Calculations on Co3 Fe3 Ni4 Pd2 (Cm) (+1.2% uniaxial strain along [100]) with EAM (force field) yield a cell volume per atom of 12 Å³ per atom.
Calculations on B4 V3 (Immm) (+0.8% biaxial strain in the (001) plane) with PBEsol yield a cell volume per atom of 9 Å³ per atom. In experiments on unstrained B4 V3 (Immm), the volume is 8.62 Å³/atom (295 K, diffraction).
With PBEsol, we obtain for SrAlGe (P-6m2) a cell volume per atom of 25 Å³ per atom.
With PBEsol, we obtain for Li2SbNbO6 (R-3) (+1% uniaxial strain along [11-20]) a cell volume per atom of 11 Å³ per atom.